Calculated properties

| crystal | space group | case | theory | remark | volume per atom [Å³ per atom] | measured |
|---|---|---|---|---|---|---|
| In2NiRh | Fm-3m | - | WC | - | 16 | - |
| CdBeSe2 | Pmn21 | - | PET-OMat-S (machine-learned potential) | - | 23 | - |
| B2NP | P-4m2 | at 6 GPa | DFT-LDA | - | 8 | - |
| GaAl3P2Bi2 | R3m | - | r2SCAN meta-GGA | - | 26 | - |
| chalcopyrite InAgSe2 | I-42d | -1.5% strain applied along the [110] axis | PET-OMAD-S (machine-learned potential) | - | 27 | unstrained InAgSe2 (I-42d): volume = 27.00 Å³/atom (diffraction) |
| AuCu2Zn | I-4m2 | - | HSE06 hybrid DFT | - | 14 | - |
| Al4CdAs4Te | R3m | - | DFT (PBEsol) | - | 25 | - |
| CaCu4P2 | R-3m | - | DFT (PBEsol) | - | 14 | - |
| cubic TaNaO3 | Pm-3m | - | revTPSS | - | 13 | volume = 12.15 Å³/atom (diffraction) |
| cubic FeLaO3 | Pm-3m | - | HSEsol | - | 12 | FeLaO3 (Pnma): volume = 12.11 Å³/atom (diffraction) |
| HgSnS2 | P3m1 | +1% strain applied along the [11-20] axis | DFT (PBEsol) | doubtful: it relaxed to a cell whose proportions differ from the given one's by over 8% | 27 | - |
| Ti2Te | I4/mmm | - | TM | - | 18 | - |